In the lab, VPt3 (I4/mmm) shows a volume of 14.58 Å³/atom (diffraction).
Q: What does AM05 give for TiAl3-type VPt3?
A: The average volume per atom is 14.3 Å³/atom.

In the lab, HoRh (Pm-3m) shows a volume of 19.44 Å³/atom (diffraction).
Task: estimate the PBE+D3 result for HoRh (space group Pm-3m).
Answer: average volume per atom 19.1 Å³/atom

Experimentally, K3Ta2AsS11 (Cc) has a volume of 24.22 Å³/atom (100 K, diffraction).
Task: estimate the HSE result for K3Ta2AsS11 (space group #9).
Answer: average volume per atom 26.4 Å³/atom

Measurements on LiZnNbO4 (P4322) find a volume of 11.07 Å³/atom (293 K, diffraction).
Q: What does HSE06+D3 give for tetragonal spinel LiZnNbO4 (space group P4322)?
A: The average volume per atom is 10.7 Å³/atom.

In experiments on Zn3As2 (P42/nmc), the volume is 20.33 Å³/atom (diffraction).
Q: What does MS2 give for trizinc diarsenide (space group #137)?
A: The average volume per atom is 19.7 Å³/atom.

Q: What does vdW-DF-cx give for potassium trihydrogen selenite (space group #60)?
A: The average volume per atom is 13.1 Å³/atom.

Measurements on TlBiS2 (R-3m) find a volume of 26.59 Å³/atom (295 K, diffraction).
Q: What does HSE06+D3 give for thallium bismuth disulfide (space group #166)?
A: The average volume per atom is 25.8 Å³/atom.

Experiment gives Hg3Se2Br2 (C2/m) a volume of 28.79 Å³/atom (diffraction).
Task: estimate the rVV10 result for Hg3Se2Br2 (space group C2/m).
Answer: average volume per atom 30.2 Å³/atom

Experimentally, ZrC (Fm-3m) has a volume of 12.98 Å³/atom (298 K, diffraction).
Task: estimate the HSE result for B1 zirconium(IV) carbide.
Answer: average volume per atom 12.9 Å³/atom

In experiments on Mg2Cu (Fddd), the volume is 18.22 Å³/atom (diffraction).
Task: estimate the r²SCAN0 result for Mg2Cu (space group #70).
Answer: average volume per atom 17.9 Å³/atom

Experiment gives Ni2VSn (Fm-3m) a volume of 13.74 Å³/atom (diffraction).
Q: What does vdW-DF-cx give for Heusler Ni2VSn (space group Fm-3m)?
A: The average volume per atom is 13.4 Å³/atom.

Measurements on HfV2 (Fd-3m) find a volume of 16.80 Å³/atom (diffraction).
Task: estimate the r²SCAN+rVV10 result for C15 HfV2 (space group #227).
Answer: average volume per atom 16.6 Å³/atom

Experiment gives Fe2Mo3O8 (P63mc) a volume of 11.16 Å³/atom (diffraction).
Q: What does vdW-DF2 give for kamiokite (Fe2Mo3O8)?
A: The average volume per atom is 11.9 Å³/atom.

In the lab, TiN (Fm-3m) shows a volume of 9.49 Å³/atom (diffraction).
Q: What does PET-OMATPES (a learned potential that was trained on r²SCAN), at its own relaxed structure and not DFT's give for delta-titanium(III) nitride?
A: The average volume per atom is 9.5 Å³/atom.

Experimentally, Li2Te (Fm-3m) has a volume of 22.93 Å³/atom (diffraction).
Q: What does r²SCAN+rVV10 give for antifluorite dilithium telluride?
A: The average volume per atom is 22.7 Å³/atom.

Task: estimate the MS2 result for potassium hexaboride (space group #221).
Answer: average volume per atom 10.6 Å³/atom

In the lab, NaV2O5 (Pmmn) shows a volume of 12.12 Å³/atom (diffraction).
Q: What does HSE give for NaV2O5 (space group #59)?
A: The average volume per atom is 12.6 Å³/atom.

Experimentally, Bi2Fe4O9 (Pbam) has a volume of 13.34 Å³/atom (diffraction).
Q: What does r²SCAN+rVV10 give for Bi2Fe4O9 (space group Pbam)?
A: The average volume per atom is 13.3 Å³/atom.

Experimentally, BaCu2GeS4 (P31) has a volume of 21.65 Å³/atom (diffraction).
Task: estimate the HSE result for BaCu2GeS4 (space group P3121).
Answer: average volume per atom 21.9 Å³/atom

When Re2P (Pnma) is measured, the volume is 13.62 Å³/atom (diffraction).
Q: What does optB86b-vdW give for Re2P (space group #62)?
A: The average volume per atom is 13.7 Å³/atom.

When TaCl3 (Fd-3m) is measured, the volume is 41.17 Å³/atom (diffraction).
Q: What does revTPSS give for tantalum(III) chloride (space group #12)?
A: The average volume per atom is 29.3 Å³/atom.

Experiment gives Rb2CuVS4 (Fddd) a volume of 26.55 Å³/atom (293 K, diffraction).
Task: estimate the HSE result for Rb2CuVS4 (space group #70).
Answer: average volume per atom 27.6 Å³/atom

Q: What does r²SCAN+D3 give for epsilon-iron monosilicide (space group #198)?
A: The average volume per atom is 10.5 Å³/atom.

In the lab, Cu2NiSn (Fm-3m) shows a volume of 13.26 Å³/atom (diffraction).
Task: estimate the optB88-vdW result for Cu2NiSn (space group #225).
Answer: average volume per atom 14.0 Å³/atom

Experimentally, NiCO3 (R-3c) has a volume of 8.98 Å³/atom (diffraction).
Q: What does RPBE give for NiCO3 (space group R-3c)?
A: The average volume per atom is 9.7 Å³/atom.

As measured, BaYb2CuO5 (Pnma) has a volume of 13.28 Å³/atom (diffraction).
Task: estimate the PBE0 result for BaYb2CuO5 (space group Pnma).
Answer: average volume per atom 13.3 Å³/atom

In the lab, ReSi (P213) shows a volume of 13.61 Å³/atom (diffraction).
Task: estimate the r²SCAN result for FeSi-type rhenium monosilicide.
Answer: average volume per atom 13.6 Å³/atom

In the lab, Ba3P3O10Cl (Pca21) shows a volume of 16.64 Å³/atom (293 K, diffraction).
Q: What does optB88-vdW give for Ba3P3O10Cl (space group Pca21)?
A: The average volume per atom is 16.7 Å³/atom.

In the lab, Na2CdGe2Se6 (Cc) shows a volume of 27.11 Å³/atom (296 K, diffraction).
Q: What does r²SCAN give for Na2CdGe2Se6 (space group #9)?
A: The average volume per atom is 28.0 Å³/atom.

Experiment gives K2SO4 (Pnma) a volume of 15.22 Å³/atom (100 K, diffraction).
Task: estimate the GGA-PBE result for dipotassium sulfate (space group #62).
Answer: average volume per atom 16.4 Å³/atom

In the lab, SnSe (Fm-3m) shows a volume of 27.27 Å³/atom (diffraction).
Q: What does GGA-PBEsol give for orthorhombic stannous selenide (space group #62)?
A: The average volume per atom is 25.9 Å³/atom.

Task: estimate the PBE0 result for Na3Si17 (space group Fd-3m).
Answer: average volume per atom 19.8 Å³/atom